DFT results

PBEsol run on AgCu2 (space group P63/mmc) (remark: without LO-TO splitting) finished: highest phonon wavenumber at q = 0 (without LO–TO splitting) = 233 1/cm
PBEsol run on chalcopyrite ZnSnAs₂ (space group I4̄2d, No. 122), -0.5% isotropic strain within the (001) plane (remark: without LO-TO splitting) finished: highest phonon wavenumber at q = 0 (without LO–TO splitting) = 241 1/cm
PBEsol+D4 run on MgSe (space group P4₂/mnm, No. 136), (100) plane strained biaxially by +1.6%, remaining dimensions unchanged (remark: without LO-TO splitting) finished: highest phonon wavenumber at q = 0 (without LO–TO splitting) = 301 1/cm
PBEsol run on MoPt₃ (space group Pm3̄m, No. 221), in the CrPt₃ lattice (remark: without LO-TO splitting) finished: highest phonon wavenumber at q = 0 (without LO–TO splitting) = 197 1/cm
r2SCAN run on alpha-Zn2V2O7 (space group C2/c), +2% biaxial strain in the (001) plane (remark: without LO-TO splitting) finished: highest phonon wavenumber at q = 0 (without LO–TO splitting) = 971 1/cm
r²SCAN+rVV10 run on ordered GeS₁.₅Te₀.₅ (space group P3m1, No. 156) (remark: without LO-TO splitting) finished: highest phonon wavenumber at q = 0 (without LO–TO splitting) = 395 1/cm
PBEsol run on CoN (space group F4̄3m, No. 216), -3% uniaxial deformation along [110] (remark: without LO-TO splitting) finished: highest phonon wavenumber at q = 0 (without LO–TO splitting) = 652 1/cm
PBEsol run on ZrTiTa₂Si₂ (space group P4mm, No. 99) (remark: without LO-TO splitting) finished: highest phonon wavenumber at q = 0 (without LO–TO splitting) = 392 1/cm
r2SCAN run on Mg2Zn2SeTe3 (space group Cm) (remark: without LO-TO splitting) finished: highest phonon wavenumber at q = 0 (without LO–TO splitting) = 294 1/cm
rVV10 run on Sn₂CdO₂Cl₂ (space group C2/m, No. 12) (remark: without LO-TO splitting) finished: highest phonon wavenumber at q = 0 (without LO–TO splitting) = 426 1/cm
PET-OMAD-S (machine-learned potential) run on ZrGe₂ (space group Fddd, No. 70), in the TaGe₂ lattice (remark: without LO-TO splitting) finished: highest phonon wavenumber at q = 0 (without LO–TO splitting) = 324 1/cm
PET-MAD-S 1.6 (machine-learned potential) run on TiLi (space group P4/nmm, No. 129) (remark: without LO-TO splitting) finished: highest phonon wavenumber at q = 0 (without LO–TO splitting) = 331 1/cm
r²SCAN+rVV10 run on BN (space group P6̄m2, No. 187) (remark: without LO-TO splitting) finished: highest phonon wavenumber at q = 0 (without LO–TO splitting) = 1367 1/cm [experiment: BN (hexagonal, AA' stacking, P63/mmc): highest zone-centre phonon = 1366 cm⁻¹ (Raman spectroscopy)]
r2SCAN run on LiBa₄CuC₂O₁₀ (space group I4̄2m, No. 121) (remark: without LO-TO splitting) finished: highest phonon wavenumber at q = 0 (without LO–TO splitting) = 1457 1/cm
r²SCAN+D4 run on RbO₂Cl (space group Cmcm, No. 63), +1% isotropic strain within the (001) plane (remark: without LO-TO splitting) finished: highest phonon wavenumber at q = 0 (without LO–TO splitting) = 830 1/cm
HSE06 run on CsK3Cl4 (space group Cmmm), +4.5% biaxial strain in the (010) plane, other dimensions held (remark: without LO-TO splitting) finished: highest phonon wavenumber at q = 0 (without LO–TO splitting) = 145 1/cm
LDA run on ordered MgS₀.₈Te₀.₂ (space group I4̄m2, No. 119) (remark: without LO-TO splitting) finished: highest phonon wavenumber at q = 0 (without LO–TO splitting) = 387 1/cm
r2SCAN run on BaGaInS4 (space group P4/nbm), on the lattice of SrGaInS4 (remark: without LO-TO splitting) finished: highest phonon wavenumber at q = 0 (without LO–TO splitting) = 383 1/cm
PBEsol run on ZnMoO₄ (space group I4₁/a, No. 88), pressurized to 8 GPa (remark: without LO-TO splitting) finished: highest phonon wavenumber at q = 0 (without LO–TO splitting) = 852 1/cm [experiment: ZnMoO4 (P2/c) at ambient pressure: highest zone-centre phonon = 878 cm⁻¹ (powder, FT-Raman)]
PET-OMAD-S (machine-learned potential) run on ordered RuGa₀.₅Al₀.₅ (space group P4/mmm, No. 123) (remark: without LO-TO splitting) finished: highest phonon wavenumber at q = 0 (without LO–TO splitting) = 326 1/cm
LDA run on Mo₂WAl (space group P4/mmm, No. 123) (remark: without LO-TO splitting) finished: highest phonon wavenumber at q = 0 (without LO–TO splitting) = 336 1/cm
PET-OMat-S (machine-learned potential) run on InAl₃AsSb₃ (space group R3m, No. 160) (remark: without LO-TO splitting) finished: highest phonon wavenumber at q = 0 (without LO–TO splitting) = 319 1/cm
rVV10 run on HfSnS₂Se₂ (space group Cm, No. 8) (remark: without LO-TO splitting) finished: highest phonon wavenumber at q = 0 (without LO–TO splitting) = 292 1/cm
r2SCAN run on spinel CdIn2O4 (space group Fd-3m), -2.4% biaxial strain in the (111) plane (remark: without LO-TO splitting) finished: highest phonon wavenumber at q = 0 (without LO–TO splitting) = 625 1/cm
r2SCAN run on Mg₂SiO₄ (space group Cmc2₁, No. 36) (remark: without LO-TO splitting) finished: highest phonon wavenumber at q = 0 (without LO–TO splitting) = 899 1/cm [experiment: Mg2SiO4 (Fd-3m): highest zone-centre phonon = 834 cm⁻¹ (Raman)]
r2SCAN run on ordered Sn₀.₃₇₅Ge₀.₆₂₅ (space group P4̄m2, No. 115), -0.75% isotropic strain within the (110) plane (remark: without LO-TO splitting) finished: highest phonon wavenumber at q = 0 (without LO–TO splitting) = 260 1/cm
r2SCAN run on MgYZn₂Al (space group I4̄m2, No. 119) (remark: without LO-TO splitting) finished: highest phonon wavenumber at q = 0 (without LO–TO splitting) = 302 1/cm
PBEsol run on TaTiFe₄ (space group F4̄3m, No. 216) (remark: without LO-TO splitting) finished: highest phonon wavenumber at q = 0 (without LO–TO splitting) = 384 1/cm
PBEsol run on Y₃TaSe₇ (space group Cmcm, No. 63) (remark: without LO-TO splitting) finished: highest phonon wavenumber at q = 0 (without LO–TO splitting) = 281 1/cm
MACE-MPA-0 (machine-learned potential) run on HfCo2B2 (space group I4/mmm) (remark: without LO-TO splitting) finished: highest phonon wavenumber at q = 0 (without LO–TO splitting) = 509 1/cm
SevenNet-0 (machine-learned potential) run on HfAuZn₄ (space group P6/mmm, No. 191) (remark: without LO-TO splitting) finished: highest phonon wavenumber at q = 0 (without LO–TO splitting) = 209 1/cm
PBEsol run on In₄AlAs₄Sb (space group R3m, No. 160) (remark: without LO-TO splitting) finished: highest phonon wavenumber at q = 0 (without LO–TO splitting) = 340 1/cm